hexagonal indium mononitride, shear strain of +1.5% between the [11-20] and [0001] directions by PBE+D3(BJ) → wavenumber of the lowest-lying optical phonon at the Brillouin zone centre (negative if imaginary) 79.61 cm^-1
SnPtS4 in P3m1, (0001) in-plane biaxial strain of +1.6% by PBE+D3(BJ) → computed energy gap 0.58 eV
rock-salt RbCl in Fm-3m by GW (G0W0 from PBE) → computed minimum direct band gap 7.785 eV; vs experimental value: band gap = 8.3 eV
ordered InP0.2As0.8 in I-4m2 by GGA-PBE → volume 29.0 Å^3/atom
Au3AgCuIn in P-6m2, at a pressure of 2.5 GPa by GGA-PBEsol → lattice parameter a 4.543 Å, length of lattice vector c 5.553 Å, mass density 14.68 g cm⁻³, average nearest-neighbor distance 2.646 Å, Au-site bond distance averaged over the first neighbor shell 2.915 Å
AuAg9InGe in Pm by GGA-PBEsol → formation energy per atom -0.01 eV atom⁻¹
SnHfO4 in F-43m by PET-MAD-S 1.6 (machine-learned potential) → volume 29.3 Å^3/atom
In2ScAlO6 in P-6m2 by MACE-MPA-0 (machine-learned potential) (remark: without LO-TO splitting) → maximum zone-center phonon frequency (no LO-TO splitting) 709 cm^-1
TeMoO6 in P4mm by GGA-PBEsol (remark: doubtful) → hole conductivity effective mass (directional harmonic mean) 1.509 m0
Mn5Si3-type Zr5Si3 by PET-OMat-S (machine-learned potential) → volume 19.4 Å^3/atom; vs experimental value: volume = 18.71 Å³/atom (diffraction)
ScBi2FeO6 in R3, at 20 GPa by GGA-PBEsol → lattice parameter a 5.451 Å, length of lattice vector c 12.52 Å, mass density 9.508 g cm⁻³, average nearest-neighbor distance 1.960 Å, avg. NN distance at the Sc site (6 neighbors) 2.016 Å
Fe2Co3Pt3 in P4mm by GGA-PBEsol → density of states within about 0.2 eV of the Fermi energy 0.830 states/eV per atom, electron spin polarization in an energy window around EF -35.90 %, maximum local spin moment 2.900 Bohr magnetons
Ba2ZrTiO6 in Pmm2 by GGA-PBEsol → mass density 6.113 g cm⁻³, average nearest-neighbor distance 2.139 Å, lattice parameter a 4.103 Å, cell length b 8.110 Å, length of lattice vector c 4.162 Å, avg. NN distance at the Ba site (8 neighbors) 2.869 Å
Pd2GeBi in Cm, at a pressure of 2.5 GPa by GGA-PBE → lattice parameter a 6.993 Å, cell length b 8.443 Å, length of lattice vector c 5.403 Å, mass density 10.81 g cm⁻³, average nearest-neighbor distance 2.709 Å, distance from germanium to the closest atom in its first coordination shell 2.632 Å
HfGeO4 in P-421m by GGA-PBEsol → hole conductivity effective mass (directional harmonic mean) 1.873 m0, VRH shear modulus G 115.7 GPa, E_VRH 296.0 GPa, elastic stiffness c11 288.9 GPa, elastic stiffness c12 181.7 GPa
tungsten(VI) sulfide in P6/mmm by r²SCAN → density of states within about 0.4 eV of the Fermi energy 0.483 states/eV per atom
BeO in P42/mnm, +2% biaxial strain in the (001) plane by PBEsol+D3 → volume 7.3 Å^3/atom; vs experimental value: unstrained BeO (P42/mnm): volume = 6.97 Å³/atom (diffraction)
RhCuAl in Fmmm by GGA-PBE → volume 14.1 Å^3/atom
TaNb2N3 in P21/m, +2% uniaxial strain along [001] by GGA-PBE → density of states within about 0.4 eV of the Fermi energy 0.422 states/eV per atom
Al4SbPAs2 in Pm, -3% biaxial strain in the (001) plane by GGA-PBEsol (remark: without LO-TO splitting) → maximum zone-center phonon frequency (no LO-TO splitting) 416 cm^-1
NaInClBr in P4mm by vdW-DF-cx → volume 26.0 Å^3/atom
Fe4WTeO12 in Cmmm by GGA-PBEsol → mass density 6.959 g cm⁻³, average nearest-neighbor distance 1.882 Å, lattice parameter a 6.265 Å, cell length b 6.346 Å, length of lattice vector c 8.724 Å, avg. NN distance at the W site (6 neighbors) 1.925 Å
CsKSnCl6 in F-43m, uniaxial strain ε = -1.6% along [001] by MACE-MPA-0 (machine-learned potential) → volume 32.0 Å^3/atom
PbTiO2S in P4mm, at 10 GPa by GGA-PBE → wavenumber of the lowest-lying optical phonon at the Brillouin zone centre (negative if imaginary) 115.0 cm^-1